Calculated properties

r2SCAN meta-GGA run on Li2Ir2Zn3Ga in Pn-3m, (110) surface finished: surface formation energy = 1.3 J m-2
DFT (PBEsol) run on barium copper telluride Ba₂Cu₂Te in R3̄m, #166, (011̄2) slab finished: work function Φ = 3.3 eV
RPBE run on Ag2HgSnTe3S in Cm, (010) surface (remark: relaxed again to an a axis 9% longer than its try's) finished: RPBE ΔE_ads(*C) = 4.50 eV
r²SCAN+rVV10 run on NiAs-type TeZr in P6₃/mmc, #194 finished: crystal density = 7.62 g/cm³, cohesive energy (E_coh) = 5.24 eV per atom, N(EF) = 0.356 per eV per atom
r2SCAN meta-GGA run on Ni-Pd compound Ni₂Pd₃ in C2/c, #15, (001) slab finished: work function Φ = 4.8 eV
r2SCAN meta-GGA run on molybdenum nitride Mo₁₅N₁₆ in Cm, #8 finished: incompressibility = 321 GPa
r2SCAN meta-GGA run on yttrium iridium boride YIr₃B in Pc, #7 finished: incompressibility = 229 GPa
r²SCAN+rVV10 run on 2H-VS2 in P63/mmc finished: shear modulus of elasticity = 29 GPa, E = 74 GPa
HSE06 hybrid DFT run on copper indium molybdenum oxide CuInMo₂O₈ in P1̄, #2 finished: computed direct gap Eg^dir = 3.15 eV, computed Eg^SOC = 2.97 eV
HSE06 hybrid DFT run on CGe₁₁Mn₁₂O₃₆ in P1, #1 finished: crystal density = 4.73 g/cm³
r2SCAN meta-GGA run on platinum germanide Pt₂Ge₅ in C2/c, #15, (301̄) slab finished: surface formation energy = 0.7 J m-2
the study of adsorption in HSE06+D4 (starting from r²SCAN's structures) run on As₇GePt₄(101̄1) surface in R3, #146 (remark: on one of two sides that nearly tie) finished: HSE06+D4 adsorption energy of hydrogen = -0.53 eV, HSE06+D4 adsorption energy of sulfur = -0.31 eV, ΔE_H* − ΔE_S* at the HSE06-D4 level = -0.22 eV
r2SCAN meta-GGA run on Sr2CeOsO6 in P21/c finished: atomic volume = 14 Å³ per atom
revTPSS run on thulium platinum arsenide TmPtAs in P6̄m2, #187 finished: atomic volume = 19 Å³ per atom
HSE06 hybrid DFT run on spinel MgO₄Rh₂ finished: computed direct gap Eg^dir = 3.10 eV, computed Eg^SOC = 3.12 eV
r2SCAN meta-GGA run on Fe-Mn-Sn compound Fe₂MnSn in P4/mmm, #123 finished: crystal density = 8.19 g/cm³, energy above the lowest-energy combination of other phases = 101 meV atom⁻¹, cohesive energy (E_coh) = 3.88 eV per atom, N(EF) = 0.85 per eV per atom
r2SCAN meta-GGA run on Lu-Y-Co-Al compound LuY₄Co₄Al₃ in Cmcm, #63 finished: largest atom-resolved magnetic moment = 1.50 μ_B, saturation magnetization = 0.00 T, magnitude of the spin polarisation P at the Fermi energy = 0.00 %, ferromagnetic stabilization energy relative to the lowest competing magnetic order = -22 meV per magnetic atom
r²SCAN+U run on elpasolite CrF₆NaRb₂(100) surface finished: surface formation energy = 0.5 J m-2
r²SCAN+rVV10 run on Rb2Mg7Te8 in P-4m2 finished: atomic volume = 34 Å³ per atom
the study of a defect in HSE06 (with r²SCAN's lattice and size correction) run on AlCuN₄Si₂ in Pc, #7, Ni atom occupying a Si lattice site finished: HSE06 donor charge transition level below the conduction band minimum = 3.56 eV, acceptor transition level of the defect above the valence band maximum (HSE06) = 0.57 eV, HSE06 energy separation between the deepest defect level and the nearest band edge = 1.82 eV
r2SCAN meta-GGA run on molybdenum technetium carbide Mo₂Tc₂C₃ in P6̄m2, #187 finished: shear modulus of elasticity = 235 GPa, E = 579 GPa
AFQMC on cohesion (with the RPA's size correction) run on cesium scandium oxide CsScO₂ in P4/nmm, #129 finished: E_coh (AFQMC) = 5.41 eV per atom, correlation share of E_coh = 36 %
r²SCANh run on CuGe₇O₂₄TaZn₇ in P1, #1 finished: magnetic moment = 0.0 Bohr magnetons per atom
r2SCAN meta-GGA run on aluminum selenide Al₂Se₃ in P6₁, #169, (213̄0) slab (remark: perhaps lowered by a distortion) finished: surface formation energy = 0.5 J m-2
r2SCAN meta-GGA run on lead hafnium oxide PbHfO₃ in Pnma, #62 finished: atomic volume = 14 Å³ per atom; vs lab value: PbHfO3 (Pbam): volume = 13.97 Å³/atom (diffraction)
r²SCAN+D4 run on Br₂CY₂ in P3̄m1, #164 finished: magnetic moment = 0.0 Bohr magnetons per atom
r2SCAN meta-GGA run on alpha-Sn in Fd3̄m, #227 finished: E_f = 0.0 eV per atom; vs lab value: formation enthalpy = -2.1 kJ/mol, or -0.0218 eV/atom (grey, relative to white Sn)
r²SCAN+rVV10 run on ClO₁₂Sb₄Tl₂Y(0001) surface in R3̄, #148, against: water finished: ionization potential (semilocal DFT) = 6.20 eV, EA (semi-local DFT) = 4.57 eV
DFT-LDA run on terbium iron silicide Tb₂FeSi₂ in C2/m, #12, compare: elements (remark: 4f levels left out) finished: LDA-calculated energy gap = 0.00 eV
r2SCAN meta-GGA run on sodium copper phosphide Na₃Cu₃P₂ in R3̄m, #166 finished: atomic volume = 18 Å³ per atom
r²SCAN+rVV10 run on Cs-Ag-Cd compound CsAg₂Cd₄ in I4/mcm, #140 finished: crystal density = 7.46 g/cm³, energy above the lowest-energy combination of other phases = 51 meV atom⁻¹, cohesive energy (E_coh) = 1.80 eV per atom, N(EF) = 0.42 per eV per atom
r²SCAN+D4 run on ThPaSe4 in P2/m, (001) surface finished: surface formation energy = 0.1 J m-2